In the lab, HfO2 (P21/c) shows a band gap of 5.9 eV. According to rev-vdW-DF2, hafnium oxide in P4_2/nmc has a calculated band gap Eg of 4.73 eV.